Computed values

1. Sr2NI in R-3m, no. 166: GGA-PBE volume 27.5 Å³ per atom [lab value: volume 26.83 Å³/atom (diffraction)]
2. Sr2ZrPbO6 in P4/mmm, no. 123: AM05 volume 14.6 Å³ per atom
3. PbSi4C5 in I-4m2: PET-MAD-S 1.6+D3(BJ) (machine-learned potential) volume 11.6 Å³ per atom
4. Ga2AsSb in P3m1, no. 156: WC volume 26.2 Å³ per atom
5. CuPt-ordered InAlP2 in R3m, no. 160, +2.25% [11-20] uniaxial strain: PET-OMat-S+D3(BJ) (machine-learned potential) volume 23.0 Å³ per atom
6. ScIn2GaN4 in Cmmm, no. 65, -1.2% equibiaxial strain in (001): GGA-PBE volume 11.9 Å³ per atom
7. cubic perovskite LaGaO3: SevenNet-l3i5 (machine-learned potential) volume 12.0 Å³ per atom [lab value: LaGaO3 (Pnma): volume 11.74 Å³/atom (diffraction)]
8. monoclinic Sr2ZnWO6, -2% equibiaxial strain in (001): LDA volume 11.9 Å³ per atom [lab value: unstrained Sr2ZnWO6 (P21/c): volume 12.52 Å³/atom (diffraction)]
9. Sr3MgCrO6 in C2/c: PBE+U volume 13.6 Å³ per atom
10. LaSbSc2O6 in R32, no. 155, P = 4 GPa: GGA-PBEsol volume 12.6 Å³ per atom
11. CaCeAl2O6 in R32, no. 155, P = 2 GPa: GGA-PBEsol volume 10.2 Å³ per atom
12. Pd3In2PCl in R3m, at 5 GPa: SevenNet-l3i5 (machine-learned potential) volume 18.2 Å³ per atom
13. V4Co4N in Imm2, no. 44: PET-OMat-S (machine-learned potential) volume 11.2 Å³ per atom
14. Sn2Sb2Se5 in Cm, no. 8, -3% [100] uniaxial strain: GGA-PBE volume 28.9 Å³ per atom
15. MgZnHfSnO6 in R3, -1.2% uniaxial strain along [0001]: SCAN volume 11.1 Å³ per atom
16. Zr2CN in C2/m, no. 12: SevenNet-0 (machine-learned potential) volume 12.7 Å³ per atom
17. Mg2Cd3O5 in I-4m2, no. 119: MACE-MPA-0 (machine-learned potential) volume 14.9 Å³ per atom
18. CdPbSSe in R3m, -0.8% biaxial strain in the (0001) plane: GGA-PBE volume 25.0 Å³ per atom
19. Sr2AlTaO6 in P4/mmm, no. 123, -1% equibiaxial strain in (001): PET-MAD-S 1.6 (machine-learned potential) volume 11.8 Å³ per atom
20. AlB2-type YB2, -0.75% [1-100] uniaxial strain: PET-OMAD-S (machine-learned potential) volume 11.8 Å³ per atom [lab value: unstrained YB2 (P6/mmm): volume 12.12 Å³/atom (diffraction)]
21. Cd3SSe2 in Imm2: SevenNet-0 (machine-learned potential) volume 28.7 Å³ per atom
22. Hf7ZrN8 in P-6m2, -1% biaxial strain in the (10-10) plane: MACE-MPA-0 (machine-learned potential) volume 11.6 Å³ per atom
23. TaW in Cmmm, no. 65, -3.6% equibiaxial strain in (100): CHGNet 0.3.0 (machine-learned potential) volume 16.9 Å³ per atom
24. Sc4O3S3 in P2/m, at 16 GPa: r²SCAN+D3(BJ) volume 13.5 Å³ per atom